compound & symmetry & functional & average volume per atom [Å3/atom] & experiment \\
\hline
LaBeB & P-6m2 & DFT (r2SCAN) & 16.6 & - \\
tetragonal sodium tetrathioantimonate & - & DFT (r2SCAN) & 23.3 & volume 23.39 Å³/atom (diffraction) \\
monoclinic Ba$_7$C$_3$F$_8$N$_6$ & C2/m, monoclinic & DFT (r2SCAN) & 17.7 & - \\
orthorhombic B$_6$Co$_2$Gd & Immm, orthorhombic & DFT (r2SCAN) & 8.8 & - \\
cubic H$_6$Mg$_2$Os & Fm$\bar{3}$m, cubic & DFT (r2SCAN) & 8.2 & - \\
MgIn2Se4 & R-3m & rev-vdW-DF2 & 27.6 & - \\
KZnGaCl4 & Pnma & DFT (r2SCAN) & 29.2 & - \\
hexagonal Ir$_3$P$_2$Sc$_3$Sn & P$\bar{6}$m2, hexagonal & DFT (r2SCAN) & 16.6 & - \\
monoclinic Ge$_3$Li$_4$Te$_6$ & C2, monoclinic & r2SCAN+rVV10 & 26.3 & - \\
tetragonal Cd$_2$LuSn & P4/mmm, tetragonal & r2SCAN+rVV10 & 22.4 & - \\
cubic CuIr$_2$S$_4$ & - & DFT (r2SCAN) & 17.1 & volume 17.05 Å³/atom (295 K, diffraction) \\
orthorhombic Cs$_2$Hg$_3$Se$_4$ & C222, orthorhombic & r2SCAN+rVV10 & 31.8 & - \\